{"compound": "zincblende scandium nitride", "space_group": "F-43m, No. 216", "measured": "ScN (Fm-3m): volume 11.39 Å³/atom (diffraction)", "method": "HSE", "volume [Å³/atom]": 14.4}
{"compound": "MgLa2Co2", "space_group": "P4/mbm, No. 127", "method": "GGA-PBEsol", "energy of formation [eV/atom]": -0.01}
{"compound": "Cs2NaFeBr6", "space_group": "I4/mmm, No. 139", "system": "cesium-site radium (Ra_Cs), 1 in 6", "method": "HSE", "remark": "not the ground state", "net spin moment of the cell [μB]": 14, "largest spin moment on one atom [μB]": 4.036}
{"compound": "Co3RhAs4P4", "space_group": "P1, No. 1", "method": "WC", "remark": "doubtful: it includes the strain energy of another functional's geometry", "energy of formation [eV/atom]": -0.53}
{"compound": "ordered ZrSnS3.5Se0.5", "space_group": "Pm, No. 6", "system": "freestanding sheet, 1 layer", "method": "rVV10", "energy of formation [eV/atom]": -0.92}
{"compound": "Ti5MnRh6", "space_group": "P2/m", "system": "neutral Ti vacancy (next to 8 Rh and 4 Ti), 24-atom cell, from the pure elements", "method": "r²SCAN", "defect formation energy [eV]": 2.06}
{"compound": "CuGaSTe", "space_group": "Cc, No. 9", "system": "(010) facet, 8.0 Å film", "method": "HSE", "calculated band gap [eV]": 2.41}
{"compound": "Ru2BiO6", "space_group": "P-31m, No. 162", "method": "GGA-PBEsol", "lowest optical phonon at the zone centre (negative if imaginary) [cm⁻¹]": -32.44}
{"compound": "Mg2Pt9Sn", "space_group": "P4/mmm, No. 123", "method": "optPBE-vdW", "density of states within about 0.4 eV of the Fermi level [states/eV per atom]": 0.727}
{"compound": "sillimanite (Al2SiO5)", "system": "aluminum-site platinum (Pt_Al) (6-fold site), 1 in 8", "measured": "undoped Al2SiO5 (Pnma): band gap 9.1 eV (single crystal, XPS valence edge plus core-level electron energy loss onset)", "method": "B3PW91", "calculated widest gap near the Fermi level [eV]": 2.902, "calculated gap between filled and empty levels [eV]": 2.902, "net spin moment of the cell [μB]": 1, "largest spin moment on one atom [μB]": 0.681}
{"compound": "Y2ZrP3", "space_group": "I4/mmm, No. 139", "system": "(100) facet, 5.8 Å film", "method": "HSE", "work function [eV]": 3.68}
{"compound": "Rb2HOCl", "space_group": "P21/m", "system": "(010) surface, 8.8 Å film", "method": "GGA-PBEsol", "electron affinity [eV]": 1.46}
{"compound": "SrNiCu2", "space_group": "R-3m, No. 166", "method": "PET-OMat-S (machine-learned potential)", "energy of formation [eV/atom]": -0.05}
{"compound": "TiMo3Se2Te6", "space_group": "P3m1", "system": "S substituting for Te (site 1 of 6), 1 in 18", "method": "r²SCAN", "density of states within about 0.4 eV of the Fermi level [states/eV per atom]": 0.231}
{"compound": "Cd3Zn3SeTe5", "space_group": "P3m1, No. 156", "method": "r²SCAN", "lattice constant a [Å]": 4.413, "lattice constant c [Å]": 21.96}
{"compound": "MgFeBi2O6", "space_group": "R3, No. 146", "system": "magnesium-site scandium (Sc_Mg), 1 in 4", "method": "LDA", "remark": "doubtful: it includes the strain energy of another functional's geometry", "substitution energy [eV]": -2.21}
{"compound": "ScZrP2", "space_group": "P4/mmm, No. 123", "system": "(110) facet, 7.9 Å film", "method": "PET-OMAD-S (machine-learned potential)", "surface energy [J/m2]": 0.89}
{"compound": "InGaS2", "space_group": "Cm", "system": "sheet, 3 layers", "method": "HSE03", "calculated band gap [eV]": 2.34}
{"compound": "PtAu", "space_group": "Pmmn, No. 59", "method": "r²SCAN", "lattice constant a [Å]": 2.838, "lattice constant b [Å]": 4.006, "lattice constant c [Å]": 5.755, "density [g/cm³]": 19.90, "mean distance to the nearest neighbour [Å]": 2.805, "mean distance from Au to its 12 nearest neighbours [Å]": 2.860}
{"compound": "CsHgBrI2", "space_group": "P21/m, No. 11", "method": "HSE", "calculated smallest direct gap [eV]": 3.268}
{"compound": "ScHfIrRh", "space_group": "F-43m, No. 216", "method": "r²SCAN", "lattice constant a [Å]": 6.474}
{"compound": "Zr2TiN2", "space_group": "C2/m, No. 12", "method": "GGA-PBEsol", "elastic Debye temperature [K]": 597.5}
{"compound": "low-pressure magnesium boron nitride", "system": "boron-site arsenic (As_B), 1 in 8", "method": "CAM-B3LYP", "calculated widest gap near the Fermi level [eV]": 5.066, "calculated gap between filled and empty levels [eV]": 5.066}
{"compound": "ordered BaMgAl0.5Ga0.5", "space_group": "Imma, No. 74", "method": "LDA", "remark": "doubtful: it includes the strain energy of another functional's geometry", "energy of formation [eV/atom]": -0.22}
{"compound": "NaAgF6", "space_group": "R-3, No. 148", "system": "sodium-site potassium (K_Na), 1 in 4", "method": "B1WC", "calculated widest gap near the Fermi level [eV]": 3.190, "calculated gap between filled and empty levels [eV]": 3.190}
{"compound": "RuB", "space_group": "P63/mmc", "system": "(10-10) surface, 7.4 Å film", "method": "SG4", "remark": "doubtful: it includes the strain energy of another functional's geometry", "surface energy [J/m2]": 2.56}
{"compound": "BaPdP", "space_group": "I41md, No. 109", "system": "(100) facet, 8.7 Å film", "method": "r2SCAN+SOC", "calculated band gap [eV]": 0.00}
{"compound": "Ca2NiSn2", "space_group": "C2/m, No. 12", "system": "tin-site arsenic (As_Sn) (9-fold site), 1 in 12", "method": "PET-MAD-S 1.6 (machine-learned potential)", "substitution energy [eV]": -1.08}
{"compound": "Tl2ZnI4", "space_group": "P21, No. 4", "system": "neutral zinc vacancy (V_Zn), 28-atom cell, from the pure elements", "method": "r2SCAN+rVV10+SOC", "remark": "doubtful: it includes the strain energy of another functional's geometry", "defect formation energy [eV]": 3.16}
{"compound": "In3Ga2Al2As7", "space_group": "I-4m2, No. 119", "system": "neutral arsenic vacancy (V_As) (next to 2 Al and 2 In), 28-atom cell", "method": "HSE", "calculated widest gap near the Fermi level [eV]": 0.441, "calculated gap between filled and empty levels [eV]": 0.000}
{"compound": "ScAg2Sb", "space_group": "P4/mmm", "system": "Ta substituting for Sc, 1 in 8", "method": "HSE", "remark": "doubtful", "substitution energy [eV]": 2.84}
{"compound": "palmierite-type Ba3Nb2O8", "space_group": "R-3m, No. 166", "system": "niobium-site arsenic (As_Nb), 1 in 4", "method": "HSE", "calculated widest gap near the Fermi level [eV]": 6.281, "calculated gap between filled and empty levels [eV]": 6.281}